PBEsol gives Cd2Mg2SeS3 (space group No. 5) a static dielectric constant of 8.2.

r2SCAN predicts that SrAl4S7 (space group No. 15) (+2% uniaxial strain along [010], other dimensions held) has a static dielectric constant of 9.1.

r2SCAN gives Be2ZnHgS4 (space group No. 111) a static dielectric constant of 10.2.

Experiment gives unstrained GeO2 (P42/mnm) a static permittivity of 14.5 (single crystal, in the basal plane, infrared reflectance). PBEsol predicts that rutile GeO2 (space group No. 136) (+2% uniaxial strain along [110]) has a static dielectric constant of 15.1.

r2SCAN predicts that CuBC4N4 (space group No. 215) (-2.4% biaxial strain in the (111) plane) has a static dielectric constant of 3.3.

Measurements on unstrained YAlO3 (orthorhombic, Pnma) find a static permittivity of 16 (at 1 MHz). PBEsol predicts that YAlO3 (space group Pnma) (+1.2% uniaxial strain along [100]) has a static dielectric constant of 17.0.

In experiments on Ga2O3 (alpha, corundum, R-3c), the static permittivity is 12.14 (film, in the basal plane, 300 K, infrared ellipsometry with LST relation). r2SCAN predicts that α-Ga2O3 (space group No. 167) (+1.5% uniaxial strain along [1-100]) has a static dielectric constant of 14.5.

PBEsol predicts that Al3AsSb2 (space group No. 44) (remark: doubtful) has a static dielectric constant of 13.0.

r2SCAN predicts that AgTaF6 (space group No. 132) has a static dielectric constant of 10.7.

r2SCAN+D4 gives As4SiS8 (space group No. 216) (at 2 GPa) a static dielectric constant of 24.8.

r2SCAN gives Ca6ZrSe8 (space group No. 225) (at 2 GPa) a static dielectric constant of 11.8.

r2SCAN predicts that MgCd3SeTe3 (space group Pmm2) (-1% uniaxial strain along [010]) has a static dielectric constant of 9.7.

PBEsol gives LiMgH3 (space group No. 161) a static dielectric constant of 10.5.

r2SCAN predicts that ordered Mg0.5Hg0.5S (space group No. 26) has a static dielectric constant of 11.3.

As measured, unstrained BeO (P63mc) has a static permittivity of 6.9 (ceramic, at 1 MHz). r2SCAN+D3(BJ) predicts that BeO (space group P42/mnm) (+3% biaxial strain in the (110) plane) has a static dielectric constant of 7.2.

PBEsol gives Mg2TiSnO6 (space group No. 146) a static dielectric constant of 15.1.

r2SCAN gives Cd3Se2Te (space group No. 44) (remark: doubtful) a static dielectric constant of 10.5.

PBEsol gives Ti2PtNiGe2 (space group R3m) (remark: doubtful) a static dielectric constant of 26.6.

PBEsol gives ordered Mg0.75Zn0.25Se (space group No. 215) a static dielectric constant of 7.9.

PBEsol predicts that Li5TlO4 (space group P2/m) has a static dielectric constant of 23.3.

PBEsol predicts that Ca3AsBr3 (space group No. 221) has a static dielectric constant of 11.1.

PBEsol predicts that KLaO2 (space group No. 194) has a static dielectric constant of 17.7.

PBEsol predicts that LuZnPO (space group No. 166) (-2.4% uniaxial strain along [1-100], other dimensions held) (remark: doubtful) has a static dielectric constant of 18.0.

r2SCAN predicts that MgV2O6 (space group C2/m) (-3.6% uniaxial strain along [100]) (remark: doubtful: a label or description may not fit the structure that was computed) has a static dielectric constant of 11.8.